DFT results

At the r2SCAN+rVV10 level, Al₄As₃N (space group Amm2, orthorhombic) (ε_biax = +3% in the (010) plane) shows a calculated band gap of 0.00 eV.
At the WC level, Au₃Ti (space group Fmmm, orthorhombic) shows a calculated band gap of 0.00 eV.
At the MN12-SX level, YZn2Ge (space group P4/mmm) (+2.4% biaxial strain in the (001) plane, other dimensions held) shows a calculated band gap of 0.00 eV.
At the HSE06 hybrid DFT level, HfO₆TiZn₂ (space group R3, rhombohedral) shows a calculated band gap of 4.87 eV.
According to r2SCAN meta-GGA, Ba₃Lu₄O₉ (space group R32, rhombohedral) (shear strain of +3.6% between the [11-20] and [1-100] directions) has a calculated band gap of 3.59 eV. As measured, unstrained Ba3Lu4O9 (R3) has a band gap of 5.64 eV (powder, diffuse reflectance).
According to HISS, PtAg2Cu (space group Cmmm) (on the lattice of PtPd2Cu) has a calculated band gap of 0.00 eV.
At the AM05 level, AlOs₃ (space group Fm-3m, cubic) shows a calculated band gap of 0.00 eV.
According to HSE06 hybrid DFT, Au₇Fe (space group Fm-3m, cubic) (remark: not the ground state) has a calculated band gap of 0.00 eV.
According to CAM-B3LYP, Br₂HLu (space group P6₃/mmc, hexagonal) has a calculated band gap of 7.57 eV.
According to HSE06 hybrid DFT, GaAlNP (space group R3m) (-0.5% biaxial strain in the (0001) plane) has a calculated band gap of 0.00 eV.
According to r2SCAN meta-GGA, MgVO3 (space group Cmcm) (+1.6% biaxial strain in the (100) plane, other dimensions held) has a calculated band gap of 1.82 eV.
According to vdW-DF-cx, As₄Li₆LuY (space group C2/m, monoclinic) ((100) biaxial strain, ε∥ = +3%, ε⊥ = 0) has a calculated band gap of 0.15 eV.